GeSnO4 (space group Cmmm, orthorhombic) was studied in PBE (remark: doubtful), where its total (electronic + ionic) dielectric constant equals 14.6.
Mg2GeSiN4 (space group P2_1, monoclinic) was studied in r2SCAN, where its total (electronic + ionic) dielectric constant equals 8.5.
MgZn3O4 (space group Pm-3m, cubic) was studied in PBEsol, where its total (electronic + ionic) dielectric constant equals 20.3.
CdInAlO4 (space group R3m, rhombohedral) was studied in PBE (remark: doubtful), where its total (electronic + ionic) dielectric constant equals 10.8.
SrBi2O6 (space group P-31m, trigonal) was studied in PBEsol, where its total (electronic + ionic) dielectric constant equals 11.6.
Hf2ZrTiO8 (space group I-4, tetragonal) was studied in PBEsol, where its total (electronic + ionic) dielectric constant equals 42.0.
Within r²SCAN+D3(BJ)-ATM, SnS2 (space group P4_2/nmc, tetragonal) is found to have a total (electronic + ionic) dielectric constant of 9.9. Experimentally, SnS2 (P-3m1) has a static permittivity of 6.2 (along c).
Within PBEsol, In3GaAlP5 (space group Imm2, orthorhombic) (remark: doubtful) is found to have a total (electronic + ionic) dielectric constant of 13.3.